DFT results

LAK gives ScKSTe (space group No. 160) a volume of 28.1 Å³/atom.
GGA-PBEsol predicts that molybdenum iron sulfide (Mo$_4$FeS$_8$) (space group No. 216) has a volume of 17.1 Å³/atom.
PET-OMat-S (machine-learned potential) gives PbGa2O4 (space group Cc) (-0.75% biaxial strain in the (001) plane) a volume of 15.7 Å³/atom. In the lab, unstrained PbGa2O4 (P1) shows a volume of 15.07 Å³/atom (diffraction).
DFT-LDA gives bismuth iron oxide (BiFeO$_3$) (space group No. 161) (+1% equibiaxial strain in (10-10)) a volume of 11.0 Å³/atom. In experiments on unstrained BiFeO3 (R3c), the volume is 12.40 Å³/atom (10 K, diffraction).